Computed values

BiInTe in Pnma / r²SCAN / net magnetic moment μ 0.00 μB/atom
Zr9C2N4 in P-3c1 / r²SCAN / net magnetic moment μ 0.04 μB/atom
sulvanite-type Cu3TaSe4 / r2SCAN+rVV10 / net magnetic moment μ 0.00 μB/atom
CsAu3Pb4 in P4/mmm / r²SCAN / net magnetic moment μ 0.00 μB/atom
Ba2MgTe3 in Pnma / r²SCAN / net magnetic moment μ 0.00 μB/atom
Mg3Se2S in Cc / r2SCAN+rVV10 / net magnetic moment μ 0.00 μB/atom
rhombohedral double perovskite La2NiMnO6 / r²SCAN / net magnetic moment μ 0.50 μB/atom; vs observed: La2NiMnO6 (P21/c): net moment 0.495 μB/atom (roughly, at 5 K, from the saturation magnetisation, on a polycrystal)
MgBeGe2As4 in I-42m / HSE / net magnetic moment μ 0.00 μB/atom